Computed values

O4 Ta1 Y1 in Cmc2₁, No. 36 by HSE06 hybrid DFT => mass density 7.014 g cm⁻³, avg. NN distance rNN 1.994 Å, unit cell dimension a 3.838 Å, unit-cell parameter b 15.24 Å, c-axis lattice parameter 5.404 Å, avg. NN distance at the Y site (9 neighbors) 2.587 Å; vs experiment: O4 Ta1 Y1 (phase not stated): density = 7.5 g/cm³ (Nb-activated phosphor)
Ni1 Ru1 Zr4 in I422, No. 97 by r2SCAN meta-GGA => mass density 7.512 g cm⁻³, avg. NN distance rNN 2.761 Å, unit cell dimension a 6.419 Å, c-axis lattice parameter 5.630 Å, avg. NN distance at the Ru site (10 neighbors) 2.772 Å
Ba3P2Se8 in R-3m by r2SCAN meta-GGA => mass density 4.781 g cm⁻³, avg. NN distance rNN 2.441 Å, unit cell dimension a 6.953 Å, c-axis lattice parameter 27.52 Å, average distance from the Se site to its first coordination shell 2.195 Å
ordered Rb₂PtSTe₀.₅Se₀.₅ in Cm, No. 8 by DFT (PBEsol) => mass density 5.834 g cm⁻³, avg. NN distance rNN 2.799 Å, unit cell dimension a 8.392 Å, unit-cell parameter b 10.15 Å, c-axis lattice parameter 7.509 Å, lattice angle β of the conventional cell 116.8 °
In1 Rh1 Sc4 in P4/mmm, No. 123 by r2SCAN meta-GGA => mass density 5.176 g cm⁻³, avg. NN distance rNN 2.945 Å, unit cell dimension a 3.312 Å, c-axis lattice parameter 11.63 Å, average distance from the Sc site to its first coordination shell 3.167 Å
Al2 In1 in R3̄m, No. 166 by r2SCAN meta-GGA => mass density 4.040 g cm⁻³, unit cell dimension a 4.292 Å, c-axis lattice parameter 13.04 Å, avg. NN distance at the Al site (7 neighbors) 2.839 Å
ordered In₀.₈Al₀.₂P₀.₂Sb₀.₈ in R3m, No. 160 by DFT (PBEsol) => mass density 5.282 g cm⁻³, avg. NN distance rNN 2.707 Å, unit cell dimension a 4.462 Å, c-axis lattice parameter 54.94 Å, avg. NN distance at the Al site (4 neighbors) 2.639 Å
V3Mo3Pd2 in R32 by r2SCAN meta-GGA => mass density 9.329 g cm⁻³, avg. NN distance rNN 2.493 Å, unit cell dimension a 6.914 Å, c-axis lattice parameter 8.429 Å, avg. NN distance at the Pd site (12 neighbors) 2.732 Å
C1 Na2 O3 in P6₃/mcm, No. 193 by HSE06 hybrid DFT => mass density 2.673 g cm⁻³, avg. NN distance rNN 1.668 Å, unit cell dimension a 5.021 Å, c-axis lattice parameter 6.033 Å, avg. NN distance at the Na site (6 neighbors) 2.421 Å; vs experiment: C1 Na2 O3 (C2/m): density = 2.532 g/cm³ (at STP)
Sr2SeF2 in I4/mmm by r2SCAN meta-GGA => mass density 4.694 g cm⁻³, avg. NN distance rNN 2.640 Å, unit cell dimension a 3.990 Å, c-axis lattice parameter 12.98 Å, avg. NN distance at the Sr site (4 neighbors) 2.463 Å
Ca1 N1 Zn1 in P4₂/mmc, No. 131 by r2SCAN meta-GGA => mass density 4.057 g cm⁻³, avg. NN distance rNN 2.119 Å, unit cell dimension a 3.817 Å, c-axis lattice parameter 6.714 Å, avg. NN distance at the Zn site (2 neighbors) 1.908 Å
ordered CaZn₂Al₀.₅Ga₁.₅ in C222, No. 21 by DFT (PBEsol) => mass density 5.206 g cm⁻³, avg. NN distance rNN 2.621 Å, unit cell dimension a 5.742 Å, unit-cell parameter b 11.17 Å, c-axis lattice parameter 5.747 Å, Al–neighbour distance averaged over the 8 closest atoms 2.725 Å
O5 Se1 Y2 in Aem2, No. 39 by r2SCAN+D3(BJ) => mass density 4.911 g cm⁻³, avg. NN distance rNN 1.916 Å, unit cell dimension a 10.67 Å, unit-cell parameter b 15.87 Å, c-axis lattice parameter 5.380 Å, average distance from the Y site to its first coordination shell 2.177 Å
ZnC₄H₄Se₄ in C2, No. 5 by r2SCAN meta-GGA => mass density 2.941 g cm⁻³, avg. NN distance rNN 1.487 Å, unit cell dimension a 9.478 Å, unit-cell parameter b 7.650 Å, c-axis lattice parameter 7.814 Å, lattice angle β of the conventional cell 120.3 °
ordered Ga₂Te₂.₅S₀.₅ in Cm, No. 8 by r2SCAN meta-GGA => mass density 4.779 g cm⁻³, avg. NN distance rNN 2.498 Å, unit cell dimension a 13.22 Å, unit-cell parameter b 7.616 Å, c-axis lattice parameter 7.590 Å, lattice angle β of the conventional cell 120.3 °
Al2 Mo1 Ni1 in Fm3̄m, No. 225, ε_biax = +3% in the (001) plane by DFT (PBEsol) => mass density 6.322 g cm⁻³, avg. NN distance rNN 2.613 Å, shortest Mo nearest-neighbour distance 2.613 Å, maximum first-shell bond length around molybdenum 2.613 Å, out-of-plane strain normal to (001) -3.100 %
Cu1 Ga6 La1 in P4/mmm, No. 123 by r2SCAN meta-GGA => mass density 6.945 g cm⁻³, avg. NN distance rNN 2.618 Å, unit cell dimension a 4.409 Å, c-axis lattice parameter 7.635 Å, avg. NN distance at the Cu site (8 neighbors) 2.548 Å
O6 Si1 Sn2 Zr1 in R3, No. 146 by r2SCAN+rVV10 => mass density 4.930 g cm⁻³, avg. NN distance rNN 1.898 Å, unit cell dimension a 5.089 Å, avg. NN distance at the Zr site (6 neighbors) 2.075 Å
Ba2 Li2 S1 Se4 Zr1 in Cm, No. 8 by r2SCAN meta-GGA => mass density 4.644 g cm⁻³, avg. NN distance rNN 2.660 Å, unit cell dimension a 14.11 Å, unit-cell parameter b 4.152 Å, c-axis lattice parameter 10.14 Å, lattice angle β of the conventional cell 118.8 °
Zr3O in P6322 by r2SCAN meta-GGA => mass density 6.694 g cm⁻³, avg. NN distance rNN 2.273 Å, unit cell dimension a 5.652 Å, c-axis lattice parameter 5.195 Å, avg. NN distance at the Zr site (2 neighbors) 2.273 Å; vs experiment: Zr3O (P6322): a = 5.617, c = 5.185 Å (powder, doped, neutron diffraction)
TaAuAl in P-62m by r2SCAN meta-GGA => mass density 13.32 g cm⁻³, avg. NN distance rNN 2.714 Å, unit cell dimension a 7.569 Å, c-axis lattice parameter 3.051 Å, avg. NN distance at the Au site (11 neighbors) 2.822 Å
Bi2 Cr1 In1 O6 in R3, No. 146 by HSE06 hybrid DFT => mass density 8.541 g cm⁻³, avg. NN distance rNN 2.067 Å, unit cell dimension a 5.689 Å, c-axis lattice parameter 14.16 Å, avg. NN distance at the In site (6 neighbors) 2.167 Å
Cu5PdSn2 in I4/mmm by DFT (PBEsol) => mass density 9.669 g cm⁻³, avg. NN distance rNN 2.715 Å, unit cell dimension a 5.449 Å, c-axis lattice parameter 7.654 Å, Pd–neighbour distance averaged over the 12 closest atoms 2.718 Å, Cu–neighbour distance averaged over the 12 closest atoms 2.718 Å
As1 F1 La1 Pt1 in P4/nmm, No. 129 by r2SCAN meta-GGA => mass density 9.834 g cm⁻³, avg. NN distance rNN 2.601 Å, unit cell dimension a 4.070 Å, c-axis lattice parameter 8.723 Å, avg. NN distance at the Pt site (4 neighbors) 2.601 Å